Simulation summary

Crystal; Symmetry; Case; Functional; Remark; Result; measured
Pb2SSe; P4/mmm; at 1 GPa; SevenNet-0 (machine-learned potential); -; volume 28.0 Å³/atom; -
monoclinic NaOH; -; -2% (001) biaxial strain; r2SCAN meta-GGA; -; volume 10.2 Å³/atom; unstrained NaOH (P21/m): volume = 10.98 Å³/atom (diffraction)
CeOS; F-43m; -; MACE-MPA-0 (machine-learned potential); -; volume 18.8 Å³/atom; -
Ga3AlP4; Amm2; -1.5% (001) biaxial strain; PBE0@PBE; -; theoretical smallest direct gap 2.964 eV; -
RbAu3NI; P3m1; -; DFT-LDA; doubtful; density of states within about 0.2 eV of the Fermi level 0.044 states/eV per atom; -
LiPt4Au2Cd; Pmmm; -; PET-MAD-S 1.6 (machine-learned potential); -; volume 16.0 Å³/atom; -
CoNi4Si10; I4/mmm; -1% (001) biaxial strain; DFT-LDA; -; density of states within about 0.4 eV of the Fermi level 0.250 states/eV per atom; -
LaY2ScO6; R3; -; DFT-LDA; -; volume 13.5 Å³/atom; -
YSi2NbO8; I-4; -; SevenNet-l3i5 (machine-learned potential); -; elastic constant C44 53.85 GPa; -
Ag6InSn; P4/mmm; +1.5% (001) biaxial strain; DFT-LDA; -; mean in-plane stress, positive in tension 0.315 GPa; -
Ga2SeS; P63mc; +1% uniaxial strain along [1-100]; PBE+D3(BJ); -; "lattice constant a 3.705 Å; lattice constant c 15.65 Å; density 4.500 g/cm³; mean distance to the nearest neighbour 2.410 Å; shortest distance from Ga to its first shell of neighbours 2.372 Å; longest distance from Ga to its first shell of neighbours 2.456 Å"; -
TiNb2TaC4; P2/m; ε_[010] = +3.6%, uniaxial; r2SCAN+rVV10; -; "density of states within about 0.2 eV of the Fermi level 0.338 states/eV per atom; energy relative to the unstrained cell 21.09 meV/atom; uniaxial stress, positive in tension 16.53 GPa"; -